Na2KPO4 (I-42m, no. 121) / HSE06 / calculated lowest direct bandgap 6.384 eV
Ti6GaC (R-3, no. 148) / HSE06 / electronic density of states near the Fermi level (within about 0.2 eV) 0.539 states/eV per atom
CaC2-type yttrium dicarbide / HSE06 / calculated band gap Eg 0.0 eV [lab value: band gap 0 eV (a metal, no gap)]
NiAgTe (P4/nmm) / HISS / calculated band gap Eg 0.0 eV
CdSiTeO6 (P312, no. 149) / r2SCAN / mean atomic volume 11 A^3/atom
MgPtPdGe (Pmmm) / r2SCAN / lattice parameter a 3.472 Å / unit-cell parameter b 4.143 Å / cell length c 4.232 Å / density 10.87 g/cm^3 / mean distance to the closest neighbouring atom 2.703 Å
LuInN2 (I41/amd, no. 141) / PBEsol (remark: doubtful) / static relative permittivity 41
magnesium cyanamide (R-3m, no. 166), +1% uniaxial strain along [0001], other dimensions held / GW (G₀W₀@r2SCAN) / calculated lowest direct bandgap 6.765 eV
HfCuZn6 (P4/mmm) / HISS (remark: without LO-TO splitting) / highest-frequency Γ mode without LO–TO splitting 204 cm-1
Bi2SbS (R-3m, no. 166) / vdW-DF2 / electronic density of states near the Fermi level (within about 0.2 eV) 0.681 states/eV per atom / Fermi velocity averaged over the Fermi surface 7.595 10⁵ m/s
Heusler NbCo2Al (Fm-3m, no. 225) / optB88-vdW / magnetic moment per atom 0.5 μB per atom [lab value: saturation moment per atom 0.3375 μB]
Sn8GeSi (I-4, no. 82) / r2SCAN / density 5.413 g/cm^3 / mean distance to the closest neighbouring atom 2.638 Å / lattice parameter a 10.06 Å / cell length c 6.372 Å / mean bond length at the Ge site for 4-fold coordination 2.660 Å / mean bond length at the Sn site for 4-fold coordination 2.789 Å
BaScCu2Ge2 (P-3m1, no. 164), on the lattice of BaYCu2Ge2 / MS2 / calculated band gap Eg 0.0 eV
Pb2ZnO3 (Immm, no. 71) / HSE06 / formation enthalpy -0.9 eV atom⁻¹
CoRh2In (Fm-3m, no. 225) / r2SCAN / mean atomic volume 15 A^3/atom
AuCu2Zn (P4/mmm, no. 123) / PET-OMAD-S (machine-learned potential) (remark: without LO-TO splitting) / highest-frequency Γ mode without LO–TO splitting 205 cm-1
HfVS4 (P2/m) / rVV10 / magnetic moment per atom 0.2 μB per atom
vanadium dioxide(R), +1% uniaxial strain along [110] / PBEsol (remark: without LO-TO splitting) / highest-frequency Γ mode without LO–TO splitting 686 cm-1 [lab value: unstrained VO2 (low-temperature phase, P21/c): highest zone-centre phonon 710 cm⁻¹ (infrared-active, E perpendicular to a_m, infrared spectroscopy)]
zinc-blende HgSe (F-43m), -2% biaxial strain in the (111) plane / SCAN / calculated band gap Eg 0.0 eV [lab value: unstrained HgSe (F-43m): band gap 0.0 eV (zero-gap material)]
Hg2Mg2Se3Te (P-4m2, no. 115), -0.8% biaxial strain in the (100) plane / r2SCAN / mean atomic volume 29 A^3/atom
GeSiO4 (Cmmm, no. 65), +4.5% shear strain between [001] and [100] / PET-OMat-S+D3(BJ) (machine-learned potential) / directionally averaged lattice thermal conductivity κL at 300 K 46.11 W/mK / lattice thermal conductivity (κxx + κyy + κzz)/3 at 300 K with one isotope per element 48.20 W/mK
CdZn2Se3 (Imm2, no. 44) / PET-MAD-S 1.6+D3(BJ) (machine-learned potential) / mean atomic volume 24 A^3/atom
Y2In (P63/mmc, no. 194), +2.4% uniaxial strain along [1-100] / r2SCAN+SOC / calculated band gap Eg 0.0 eV
Hf2ZrCN (R3m, no. 160) / SCAN (remark: doubtful: it includes the strain energy of another functional's geometry) / formation enthalpy -1.3 eV atom⁻¹